How well do first-principles methods describe Hg6SnP4Cl6 (P213)?

Volume
- calculated, r2SCAN meta-GGA: 25.23 Å³/atom
- measured: 24.56 Å³/atom (diffraction)